First-principles data

According to hybrid DFT (HSE06), Pb substituting for Sc in AlB2-type ScB2 (space group P6/mmm) (1 in 8) has a DOS near E_F (about ±0.4 eV) of 0.257 states/eV per atom.
According to SevenNet-l3i5 (machine-learned potential), tin-site indium in Sn2 Ta5 V1 (space group #115) (1 out of 8) has an energy of substitution of 0.57 eV.
At the rVV10 level, a freestanding sheet of Ge1 Te6 Ti1 (space group #12) (number of layers: 2) shows a conduction-band effective mass of 0.12 m₀.
According to DFT (PBEsol), neutral nitrogen in an interstitial position in Bi1 Pd14 Zr1 (space group #123) (supercell size: 32 atoms, reference: pure elements) has an energy of formation of 1.74 eV.
At the r2SCAN+D3(BJ) level, the (001) face of Sn1 Ti2 (space group #63) (slab thickness = 6.6 Å) shows a DOS near E_F (about ±0.2 eV) of 1.678 states/eV per atom.
According to PET-OMAD-S (machine-learned potential), Ge1 Hg1 Te4 Zn1 (space group #5) has an average volume per atom of 30.4 Å³/atom.
At the DFT (r2SCAN) level, oxygen-site phosphorus in hexagonal zirconium monoxide (space group #189) (1 out of 18) shows an energy of substitution of 5.42 eV.
At the DFT (PBEsol) level, a neutral Mg-on-Ge antisite (8-fold site) in BaMg4Ge3 (space group P4/mmm) (32-atom cell, from the pure elements) shows an energy of formation of 2.12 eV.
According to DFT-LDA, the (11-20) surface of BaAuZnIn (space group R3m) (9.1 Å film) has a DOS near E_F (about ±0.2 eV) of 0.535 states/eV per atom.
At the DFT (r2SCAN) level, the (100) face of Al1 Lu1 Pt1 (space group #62) (slab thickness = 10.0 Å) shows an avg. NN distance r_NN of 2.635 Å, an extent of the slab's atomic coordinates along the surface normal of 9.273 Å and a minimum distance between any two atoms of 2.521 Å.
According to SOGGA11, Nb6ZrV2Cr3 (space group Cmmm) has a DOS near E_F (about ±0.4 eV) of 1.341 states/eV per atom.
According to r2SCAN+rVV10, titanium-site chromium in corundum-type titanium(III) oxide (with 25% chromium) (remark: doubtful: the cells may be in different spin or electronic states, so their differences needn't come from the stated change) has a DOS near E_F (about ±0.4 eV) of 0.485 states/eV per atom.
At the DFT (r2SCAN) level, B1 Pd6 Y2 (space group #123) shows a unit-cell parameter a of 4.275 Å and a c of 8.028 Å.
At the DFT (r2SCAN) level, chromium-site manganese in C2 Cr1 Ta1 (space group #166) (with 14.3% manganese) shows a DOS near E_F (about ±0.4 eV) of 0.334 states/eV per atom, a spin polarization near the Fermi level of 22.49 %, a M_tot per cell of 15.85 μB and a maximum local spin moment of 2.718 μB.
At the DFT (PBEsol) level, the (11-20) face of Hf2 Ni1 Pt1 Si2 (space group #160) (slab thickness = 4.2 Å) shows a valence band maximum below the vacuum level of 4.00 eV.
At the hybrid DFT (HSE06) level, Bi2 F8 Fe1 (space group #12) shows a unit-cell parameter a of 9.990 Å, a unit cell dimension b of 7.340 Å, a c of 4.767 Å, a density ρ of 6.324 g/cm^3, an avg. NN distance r_NN of 2.107 Å and an average distance from Bi to its 8 nearest neighbors of 2.413 Å.
According to TM, a neutral As vacancy in Cs4Au2AsBi (space group Amm2) (32-atom cell) (remark: doubtful) has a theoretical widest band gap in the vicinity of the Fermi level of 0.796 eV.
At the DFT-LDA level, Zn substituting for Al (3-fold site) in Ba2Sr3Al5Sn (space group P-6m2) (1 in 20) (remark: doubtful) shows a DOS near E_F (about ±0.4 eV) of 0.432 states/eV per atom.
At the DFT (PBEsol) level, yttrium-site tungsten in AlB2-type yttrium diboride (1 out of 18) shows a DOS near E_F (about ±0.4 eV) of 0.311 states/eV per atom.
According to DFT (PBEsol), the (100) face of Cd5 S2 Te3 (space group #44) (slab thickness = 4.4 Å) has a valence band maximum below the vacuum level of 5.62 eV.
According to DFT (PBEsol), chromium-site yttrium in hexagonal chromium disilicide (with 11.1% yttrium) (remark: doubtful: the moment doesn't fit the electron count, so bands are partly filled on this k-mesh) has a M_tot per cell of 0.777 μB and a maximum local spin moment of 0.146 μB.
According to DFT (r2SCAN), the (11-20) surface of ilmenite-type ZnSnO3 (space group R-3) (8.0 Å film) has a theoretical minimum vertical band gap of 1.953 eV. When bulk ZnSnO3 (R-3) is measured, the optical gap is 3.7 eV (at an unstated temperature, by optical absorption).
According to mBEEF, the (10-11) face of Au1 Bi4 Pd2 (space group #166) (slab thickness = 7.8 Å) has a vacuum work function of 4.34 eV.
According to hybrid DFT (HSE06), neutral antisite sulfur on the manganese sublattice in Ba1 La1 Mn2 S5 (space group #123) (supercell size: 36 atoms, reference: pure elements) (remark: not the ground state; doubtful: it includes the strain energy of another functional's geometry) has an energy of formation of 4.87 eV.